Task: estimate the BEEF-vdW result for chalcopyrite AgFeSe2 [I-42d].
Answer: calculated direct gap Eg,dir 0.521 eV

Q: What does LDA give for RuGa2 [Fddd] (at 4.5 GPa)?
A: The calculated direct gap Eg,dir is 1.030 eV.

Task: estimate the SCAN0 result for H3KSi [P2_1/m] (in the RbSiH3 lattice).
Answer: calculated direct gap Eg,dir 3.979 eV

Task: estimate the r²SCAN result for Sr5Se4Te [Immm] (+2.4% uniaxial strain along [001]).
Answer: calculated direct gap Eg,dir 2.475 eV

Task: estimate the DSH result for iron pyrite (FeS2).
Answer: calculated direct gap Eg,dir 2.896 eV

Task: estimate the HSE result for marcasite-type OsSb2.
Answer: calculated direct gap Eg,dir 1.386 eV

Task: estimate the AM05 result for alpha-PbO2-type GeO2 (+5.4% [001]/[010] shear strain).
Answer: calculated direct gap Eg,dir 1.381 eV
In the lab, unstrained GeO2 (rutile, P42/mnm) shows a band gap of 4.68 eV (10 K, optical absorption).

Q: What does r²SCAN give for CdMgO3Zn [P-3m1] (-3% [0001] uniaxial strain, lateral dimensions fixed)?
A: The calculated direct gap Eg,dir is 1.897 eV.

Task: estimate the HSE result for CCaCsFO3 [P-6m2].
Answer: calculated direct gap Eg,dir 6.182 eV

Task: estimate the rSCAN result for MgTiF6 [Fm-3m].
Answer: calculated direct gap Eg,dir 5.451 eV

Q: What does M06-HF give for chalcopyrite ZnSnP2 [I-42d] (at 2 GPa)?
A: The calculated direct gap Eg,dir is 5.798 eV.
As measured, ZnSnP2 (I-42d) at ambient pressure has a band gap of 1.66 eV.

Task: estimate the HSE result for AgCd2GaTe4 [I-42m].
Answer: calculated direct gap Eg,dir 1.345 eV

Task: estimate the HSE result for soda niter (NNaO3).
Answer: calculated direct gap Eg,dir 5.492 eV

Q: What does DD-PBE0+SOC give for BaSSe2 [Cc]?
A: The calculated direct gap Eg,dir is 2.782 eV.

Q: What does HSE06+D3(BJ) give for AsH [Ama2]?
A: The calculated direct gap Eg,dir is 0.846 eV.

Task: estimate the HSE06+D3 result for CO2 [R-3m].
Answer: calculated direct gap Eg,dir 9.073 eV